Computed values

| compound | space group | case | method | remark | result | measured |
|---|---|---|---|---|---|---|
| GeCrTe3 | - | freestanding sheet | PBE | - | EA 4.6 eV | - |
| C15 CaAl2 | - | Ge_{Al}, 1 in 16 | RPBE+D3 | - | ΔE_sub -0.2 eV | - |
| rhombohedral Pt3NiAl4 | No. 146 | neutral H_{i}, 32-atom cell, from the pure elements | PET-OMat-S (machine-learned potential) | - | formation enthalpy 0.8 eV | - |
| rhombohedral TiSi4C5 | No. 160 | neutral C_{i}, 40-atom cell, from the pure elements | PBEsol | - | formation enthalpy 1.5 eV | - |
| rhombohedral Al4P2AsSb | No. 160 | (11-20) surface plane, 6.1 Å film | PBE | - | EA 5.0 eV | - |
| orthorhombic SnSi2O6 | No. 21 | - | r2SCAN | - | average distance from Sn to its 4 nearest neighbors 1.923 Å | - |
| HfTa2Si6 | C222 | neutral Ta-on-Hf antisite, 36-atom cell, from the pure elements | PET-OMat-S (machine-learned potential) | - | formation enthalpy -0.1 eV | - |
| orthorhombic ZnAlCrS4 | No. 74 | - | r2SCAN+rVV10 | doubtful: it includes the strain energy of another functional's geometry | ΔH_f -1.2 eV per atom | - |
| monoclinic AlInGa4P4As2 | No. 8 | - | r2SCAN | doubtful: it includes the strain energy of another functional's geometry | ΔH_f -0.5 eV per atom | - |
| corundum (Al2O3) | - | - | PBE0@PBE | - | calculated largest energy gap near the Fermi level 8.649 eV; calculated electronic gap between occupied and empty levels 8.649 eV | band gap = 8.8 eV |
| cubic GaF3 | No. 221 | - | PBEsol | - | a 3.779 Å; density ρ 3.898 g/cm3; avg. NN distance r_NN 1.890 Å; average distance from Ga to its 6 nearest neighbors 1.890 Å | GaF3 (R-3c): density = 4.47 g/cm³ (298 K) |
| anatase-type ZrO2 | I41/amd | (001) surface, 5.4 Å film | HSE06@PBE | - | calculated minimum direct band gap 5.639 eV | bulk ZrO2 (monoclinic, P21/c): smallest direct gap = 5.3 eV (electron energy loss spectroscopy) |